indium aluminum arsenide InAlAs2 (space group R3m) / HSE06 hybrid DFT / theoretical band gap: 1.39 eV
wurtzite-stannite Cu2HgSiS4 / DD-RSH-CAM with spin-orbit coupling / theoretical band gap: 2.14 eV
ScInO3 (space group R-3) / G0W0 with spin-orbit coupling / theoretical band gap: 5.27 eV
HfPt4 intermetallic (space group I4/m) / r2SCAN meta-GGA / theoretical band gap: 0.00 eV
α-CdIn2Se4, start: r²SCAN / GW (G₀W₀@r2SCAN) / theoretical band gap: 2.09 eV; vs measured: band gap = 1.61 eV (α, 83 K, indirect, photoconductivity)
Li4TeO5 (space group P-1) / HSE06 hybrid DFT / theoretical band gap: 5.06 eV
NiAu2Sn6 intermetallic (space group P-3m1) / r2SCAN meta-GGA / theoretical band gap: 0.00 eV
orthorhombic YInO3 / G0W0 with spin-orbit coupling / theoretical band gap: 4.73 eV; vs measured: YInO3 (P63cm): band gap = 3.8 eV (powder, diffuse reflectance edge)
Ga2GeO5 (space group P-1) / HSE06 hybrid DFT / theoretical band gap: 4.61 eV
Hg2GeO4 (space group Fddd) / HSE06 hybrid DFT / theoretical band gap: 2.48 eV
K2BaGa4Si8Te24 (space group P222) / HSE06 hybrid DFT / theoretical band gap: 0.86 eV
CdAl2F8 (space group P42/n) / HSE06 hybrid DFT / theoretical band gap: 7.56 eV